Simulation summary

| Compound | Space group | System | Theory | Remark | Result | lab value |
|---|---|---|---|---|---|---|
| ordered InP0.5As0.5 | P-4m2 | -0.5% biaxial strain in the (001) plane | CHGNet 0.3.0 (machine-learned potential) | - | strain-induced change in total energy 0.088 meV per atom; average in-plane normal stress (+ tensile, − compressive) -0.057 GPa | - |
| HfSSe | - | sheet | DFT-PBEsol | - | calculated bandgap 0.64 eV | - |
| WMo3S3Se5 | P3m1 | - | PBE+D3(BJ) | - | atomic volume 18.8 Å³ per atom | - |
| Mg3Ti2O7 | Cmc2_1 | +2.4% biaxial strain in the (001) plane, other dimensions held | rigid-ion Morse (force field) | - | strain-induced change in total energy 13.43 meV per atom; average in-plane normal stress (+ tensile, − compressive) 8.264 GPa | - |
| ordered Ga0.5In0.5N | R-3m | - | DFT-PBEsol | doubtful | low-frequency dielectric constant 49.3 | - |
| NbMo3N4 | P2/m | -1% uniaxial strain along [001] | DFT (r2SCAN) | - | mean density of states in a window of roughly ±0.2 eV centred on E_F 0.462 states/eV per atom; strain-induced change in total energy 2.238 meV per atom; longitudinal stress in uniaxial tension (+) or compression (−) -7.041 GPa | - |
| Ba2ScNbO6 | P4/mmm | +1% uniaxial strain along [110], other dimensions held | DFT-PBE | - | calculated bandgap 0.54 eV | - |
| Ba2SrTi3O9 | Cmmm | -2.4% uniaxial strain along [010] | DFT-PBE | - | strain-induced change in total energy 6.412 meV per atom; longitudinal stress in uniaxial tension (+) or compression (−) -6.794 GPa | - |
| ScBN2 | P-6m2 | on the lattice of AlBN2 | DFT (LDA) | - | mean density of states in a window of roughly ±0.2 eV centred on E_F 0.438 states/eV per atom; average Fermi velocity 2.500 10⁵ m/s | - |
| In2AlP2As | P3m1 | - | PBEsol+D3(BJ) | - | electron effective mass 0.08 m_e | - |
| Ge3Si3N8 | R3 | - | DFT (LDA) | - | atomic volume 10.1 Å³ per atom | - |
| HfTiS4 | Cmmm | - | PET-OMAD-S (machine-learned potential) | - | ΔE_f -1.35 eV atom⁻¹ | - |
| SrMgH4 | Cmc2_1 | at 4 GPa | DFT-PBE | - | unit-cell edge length a 3.911 Å; cell parameter along the b axis 13.02 Å; lattice parameter c 5.388 Å; density 2.807 g/cm³; mean nearest-neighbour distance 1.963 Å; shortest center-to-vertex distance in the Sr coordination polyhedron 2.364 Å | SrMgH4 (Cmc21): a = 3.966, b = 13.685, c = 5.575 Å (295 K, neutron powder diffraction, on the paper's own axes) |
| W3MoSe7Te | Cm | - | r2SCAN+rVV10 | doubtful: the k-points may have missed a band edge, or a crossing of bands | calculated bandgap 0.99 eV | - |
| Pt2CuIn | P4/mmm | - | DFT-PBE | - | mean density of states in a window of roughly ±0.2 eV centred on E_F 0.271 states/eV per atom; average Fermi velocity 5.751 10⁵ m/s | - |
| zinc-blende AlP | F-43m | - | hybrid DFT (HSE06) | - | calculated minimum direct band gap 3.997 eV | smallest direct gap = 3.6 eV (298 K, at zone centre) |
| NiAuIn2 | P2/m | - | revTPSS | doubtful: it includes the strain energy of another functional's geometry | ΔE_f -0.15 eV atom⁻¹ | - |
| BiSbTe3 | - | two-dimensional structure | TPSS | - | VBM depth below vacuum 5.23 eV | - |
| NbMoPt6 | P-6m2 | -1% uniaxial strain along [0001] | DFT (r2SCAN) | - | unit-cell edge length a 5.563 Å; lattice parameter c 4.602 Å; density 18.30 g/cm³; mean nearest-neighbour distance 2.737 Å; shortest center-to-vertex distance in the Pt coordination polyhedron 2.701 Å; maximum first-shell bond length around platinum 2.862 Å | - |
| TaVO4 | Cmmm | spins ferromagnetic | revPBE | - | total magnetic moment per atom 0.33 μ_B/atom | - |
| ordered WSe1.5Te0.5 | Imm2 | -0.5% biaxial strain in the (010) plane | PBE+D3(BJ) | - | unit-cell edge length a 3.319 Å; cell parameter along the b axis 26.28 Å; lattice parameter c 5.739 Å; density 9.717 g/cm³; mean nearest-neighbour distance 2.565 Å; shortest center-to-vertex distance in the Se coordination polyhedron 2.528 Å | - |
| AlAsO4 | I-4 | +1.6% biaxial strain in the (001) plane, other dimensions held | DFT (r2SCAN) | - | calculated minimum direct band gap 5.023 eV | - |
| AlBN2 | P-6m2 | - | PBE+D3(BJ) | doubtful | lowest ω_opt(Γ) (< 0 if imaginary) -54.15 cm⁻¹ | - |
| ordered AlSe0.5S0.5 | P-3m1 | - | PBE+D3(BJ) | - | elastic stiffness constant C33 37.55 GPa; elastic stiffness constant C44 8.85 GPa; Poisson's ratio (Hill) 0.250 | - |